Computed values

* ZnSiN2 in R3m, -1% biaxial strain in the (0001) plane: DFT (LDA) computed smallest direct gap 0.763 eV
* Fe5CoNi2B8 in Pm, -1% uniaxial strain along [100]: DFT-PBEsol volume 7.7 Å³/atom
* Nb2F in Fmmm: LAK density of states within about 0.2 eV of the Fermi level 0.538 states/eV per atom, mean Fermi velocity 5.084 10⁵ m/s
* Pb3NiTe4 in R3m: DFT (LDA) density of states within about 0.2 eV of the Fermi level 0.688 states/eV per atom
* trechmannite (AgAsS2): DFT-PBEsol volume 20.5 Å³/atom [expt.: volume = 21.44 Å³/atom (diffraction)]
* YSc2InN4 in Pmm2, ε_biax = -2% in the (001) plane: DFT-PBEsol volume 12.0 Å³/atom
* Hf2Ti3SiCN3 in Imm2, 4.5 GPa: DFT-PBEsol volume 12.2 Å³/atom
* TiSO5 in Pnma, -1% uniaxial deformation along [010]: CHGNet 0.3.0 (machine-learned potential) volume 14.0 Å³/atom [expt.: unstrained TiSO5 (Pnma): volume = 12.95 Å³/atom (298 K, diffraction)]
* ordered W0.5Mo0.5Se2 in P-6m2, +1.6% biaxial strain in (0001), no Poisson relaxation: DFT (LDA) hole mass (harmonic mean over directions) 0.815 m_e, energy relative to the unstrained cell 6.897 meV/atom, mean in-plane stress, positive in tension 3.714 GPa
* Ta3SbO10 in Pmm2: HSE06@PBE computed band gap 2.89 eV
* ordered In0.75Ga0.25As in P-43m: DFT-PBE volume 28.1 Å³/atom
* LiPbAs in P42/mmc: DFT-PBE density of states within about 0.2 eV of the Fermi level 0.220 states/eV per atom, shear modulus (Hill average) 8.03 GPa, Young's modulus (Hill average) 22.27 GPa, elastic constant C11 59.01 GPa, elastic constant C12 21.60 GPa, elastic constant C13 25.15 GPa
* NiPS4 in C2/m: rVV10 mean distance from the Ni site to its 6 nearest neighbours 2.391 Å
* PbRuO3 in I4/mcm: revPBE (remark: doubtful: it includes the strain energy of another functional's geometry) formation energy -0.79 eV/atom
* LiNbO3-type magnesium metasilicate, +1.5% uniaxial deformation along [0001]: DFT-PBE static dielectric constant 14.2 [expt.: unstrained MgSiO3 (phase not stated): static permittivity = 6 (ceramic, at 1 MHz)]
* MoMn in Cmmm, -1% uniaxial strain along [100]: PW91 magnetic moment 0.65 μB/atom